[PBEsol] beta-tridymite SiO2, (0001) plane strained biaxially by +1.2%: strain energy = 4.065 meV/atom, mean in-plane stress (negative in compression) = 3.340 GPa
[r²SCAN] GaAlMg14 (space group Amm2, No. 38), +4.5% [100]/[001] shear strain: mean density of states in a window of roughly ±0.4 eV centred on E_F = 0.355 states/eV per atom
[SevenNet-0 (machine-learned potential)] In3Al2BAs6 (space group Cm): Θ_D (elastic) = 248.2 K
[PBEsol] Ti3SiO8 (space group C2/m, No. 12): calculated density = 4.252 g/cm³, mean nearest-neighbor separation = 1.855 Å, lattice parameter a = 8.951 Å, cell length b = 5.792 Å, cell parameter along the c axis = 4.515 Å, interaxial angle β in the conventional cell = 90.13 deg
[PBE0] ZrSiO4 (space group F-43m, No. 216): computed E_gap = 7.2 eV; vs experiment: ZrSiO4 (body-centred tetragonal, I41/amd): band gap 6.5 eV (approximate experimental value)
[MACE-MPA-0 (machine-learned potential)] AgScSe2 (space group R-3m): average volume per atom = 23 Å³/atom
[PBEsol] rhombohedral WS2 (remark: doubtful: it includes the strain energy of another functional's geometry): relative energy vs. the 2H polytype = 1.69 meV/atom
[HSE06] MgI2 (space group P4_2/nmc, No. 137): computed lowest direct band-gap energy E_dir = 4.348 eV
[r²SCAN] Hg2Sr (space group P6/mmm, No. 191) (remark: doubtful): average Fermi velocity = 5.546 10⁵ m/s
[PBEsol] FeCoB (space group Ima2), +3% biaxial strain in the (001) plane, other dimensions held: mean nearest-neighbor separation = 2.139 Å, shortest B–neighbor distance in the first coordination shell = 2.130 Å, longest B–neighbour distance in the first coordination sphere = 2.185 Å
[PBEsol] Cd3Mg3Sb4 (space group P-42m, No. 111) (remark: without LO-TO splitting): maximum zone-center phonon frequency (no LO-TO splitting) = 258 cm-1
[MS2] FeCsTe2 (space group C2/c, No. 15): computed lowest direct band-gap energy E_dir = 0.892 eV
[r²SCAN] AlNi2Ti (space group Fm-3m, No. 225): mean density of states in a window of roughly ±0.2 eV centred on E_F = 0.791 states/eV per atom, average Fermi velocity = 3.102 10⁵ m/s
[PBE] Sr3As4 (space group Fdd2, No. 43): average volume per atom = 30 Å³/atom; vs experiment: volume 28.30 Å³/atom (diffraction)
[PBE] HfZr2V2N5 (space group R-3m), +4.5% biaxial strain in the (11-20) plane, other dimensions held: computed E_gap = 0.0 eV
[HSE03] FeAlO3 (space group R32), at 2 GPa: computed E_gap = 3.6 eV